Formula	Space group	System	Functional	Remark	Result	experiment
w-BN	P6_3mc	(11-20) biaxial strain, ε = -1%	TASK	-	calculated min. direct gap 9.727 eV	BN (hexagonal (layered), P63/mmc): smallest direct gap = 6.42 eV (film, 300 K, photocurrent excitation spectroscopy)
Sn2Si3	R3m	-	r2SCAN+SOC	-	near-Fermi-level density of states (DOS, window half-width ≈ 0.4 eV) 0.038 states/eV per atom	-
Al2In2PAsSb2	Fmm2	+2% uniaxial strain along [100], other dimensions held	PET-OMat-S (machine-learned potential)	-	lowest optical phonon frequency at Γ (imaginary shown as negative) 59.89 cm-1	-
MgBeZn2Se4	P3m1	-	SevenNet-0 (machine-learned potential)	-	bulk modulus B 59 GPa	-
CaMnSi2O6	R-3	-2% uniaxial deformation along [11-20]	r2SCAN+rVV10	-	net magnetic moment μ 0.5 Bohr magnetons per atom	-
Ag2Ga2S3Te	C2	(010) biaxial strain, ε = -1.5%	revPBE0	-	calculated min. direct gap 2.631 eV; elastic strain energy 2.224 meV per atom; mean in-plane stress (negative in compression) -0.986 GPa	-
MgIn2SnAs4	I-42m	-	PBEsol+D3(BJ)	doubtful: the gap is so narrow that the bands may be inverted	average electron effective mass 0.03 m_0	-
La2TiNbGe2	P-4m2	-	TM	doubtful: the cell isn't fully relaxed	near-Fermi-level density of states (DOS, window half-width ≈ 0.2 eV) 1.008 states/eV per atom	-
Pt2Ge2TeS	P2_1	at p = 5 GPa	vdW-DF3-opt2	-	cell volume per atom 18 A^3/atom	-
LiHf2N3	P-3m1	-	DFT (LDA)	-	cell volume per atom 11 A^3/atom	-
Ba2Ca2InGa3Al4	I4mm	-	PET-OMat-S (machine-learned potential)	-	lowest optical phonon frequency at Γ (imaginary shown as negative) 49.78 cm-1	-
Sn2Ge2SSe3	R3m	-	DFT-PBEsol	doubtful: it relaxed to a cell whose proportions differ from the given one's by over 8%	cell volume per atom 23 A^3/atom	-
Ga4TeSe3	Pm	-	r2SCAN+D3(BJ)	-	calculated Eg 1.1 eV	-
Bi3SbS4O4	Amm2	-	DFT-PBEsol	-	formation enthalpy -0.8 eV atom⁻¹	-
PdPtS2	I4_122	-	TM	-	formation enthalpy -0.3 eV atom⁻¹	-
CaCu2GaGe	I4mm	-	DFT-HSE06	-	formation enthalpy -0.3 eV atom⁻¹	-
AlSiS	R-3m	-	MACE-MPA-0+D3(BJ) (machine-learned potential)	-	cell volume per atom 20 A^3/atom	-
YFeO3	R-3c	-	DFT-r2SCAN	-	density ρ 5.623 g/cm3; avg. NN distance rNN 2.041 Å; length of lattice vector a 5.504 Å; c lattice constant 13.02 Å; ⟨dNN⟩ (Y site, 12-fold coordination) 2.740 Å	YFeO3 (perovskite, Pnma): density = 5.667 g/cm³ (from unit-cell volume)
orthorhombic Sb2S3	-	(001) biaxial strain, ε = +4.5%	PET-OMat-S+D3(BJ) (machine-learned potential)	-	cell volume per atom 25 A^3/atom	unstrained Sb2S3 (Pnma): volume = 24.36 Å³/atom (diffraction)
MoPt2-type VPt2	Immm	-1.5% biaxial strain in the (010) plane	SG4	-	lowest optical phonon frequency at Γ (imaginary shown as negative) 112.0 cm-1	-
CdAlPS	R3m	-	MS-PBEl	-	formation enthalpy -0.7 eV atom⁻¹	-
ZnTlAlS3Te	P1	-	DFT-PBEsol	-	bulk modulus B 40 GPa	-
La2TeH4	R-3m	-	AM05	-	hole effective mass (harmonic mean over directions) 0.644 m_0	-
BaInZn2Ge	Imm2	-	SevenNet-l3i5 (machine-learned potential)	-	cell volume per atom 24 A^3/atom	-
MnHgCl2	C2/m	-	DFT-HSE06	doubtful: it relaxed to a cell whose proportions differ from the given one's by over 8%	average electron effective mass 1.80 m_0	-
CaCd2Sb2	P-3m1	at p = 6 GPa	DFT-r2SCAN	doubtful	static dielectric constant 19	-
W2Al2SO7	Imm2	-	DFT-PBEsol	doubtful: the cell and its end members may not have kept one structure	mixing energy relative to WAlO4 and WAlS4 in the Cmmm structure 193.6 meV per atom	-
wurtz-stannite Cu2CdSiSe4	-	+1% uniaxial deformation along [010]	SevenNet-l3i5 (machine-learned potential)	-	cell volume per atom 23 A^3/atom	-
Ba2MgTe2F2	P-4m2	-	SevenNet-0 (machine-learned potential)	-	c44 17.50 GPa; Poisson's ratio from the Hill-averaged bulk and shear moduli 0.316; polycrystalline P-wave velocity 3.489 km s⁻¹; transverse elastic wave velocity in the polycrystal 1.810 km s⁻¹; θD from elastic constants 196.5 K	-
Mg3ZnO4	C2/m	-	DFT-HSE06	-	calculated Eg 5.1 eV	-
Rb2ZnO2	I4/mmm	-	DFT-PBEsol	-	c13 22.20 GPa; c33 76.21 GPa; c44 8.45 GPa; Poisson's ratio from the Hill-averaged bulk and shear moduli 0.314; polycrystalline P-wave velocity 3.389 km s⁻¹; transverse elastic wave velocity in the polycrystal 1.764 km s⁻¹	-
Co3Ni	P-6m2	-	PBEsol+SOC	-	near-Fermi-level density of states (DOS, window half-width ≈ 0.4 eV) 1.041 states/eV per atom; max. atomic spin moment ms 1.627 μ_B; largest orbital moment magnitude on any atom 0.071 μ_B	-